r²SCAN run on GaTiTaO6 (space group P42nm, #102) finished: atomic volume = 10.7 Å³/atom
r²SCAN run on Fe5B6 (space group Cmmm, #65) finished: atomic volume = 7.9 Å³/atom
r²SCAN run on Co2AlB2 (space group Cmmm, #65) finished: atomic volume = 8.8 Å³/atom
r²SCAN run on Ti3Nb2B2 (space group Cmmm, #65) finished: atomic volume = 13.7 Å³/atom
r2SCAN+U run on RbCuO2 (space group Pmmm, #47) finished: atomic volume = 15.7 Å³/atom; vs experiment: RbCuO2 (Cmcm): volume = 19.50 Å³/atom (diffraction)
r²SCAN run on Cu2Pt4SiB2S10 (space group P2221) finished: atomic volume = 17.0 Å³/atom
HSE06 run on BaGe2O5 (space group Cmce) finished: atomic volume = 12.3 Å³/atom
r²SCAN run on CsSnBi (space group Pnma) finished: atomic volume = 48.2 Å³/atom
r²SCAN run on CoTiSe (space group R3m, #160) finished: atomic volume = 15.1 Å³/atom
r²SCAN run on Sr3LaO4 (space group P4/mmm) finished: atomic volume = 17.1 Å³/atom
r2SCAN+rVV10 run on Bi9Te (space group Pmma, #51) finished: atomic volume = 34.6 Å³/atom
r²SCAN run on Sr4Dy2NiAl2O11 (space group C2/m), no spin finished: atomic volume = 12.5 Å³/atom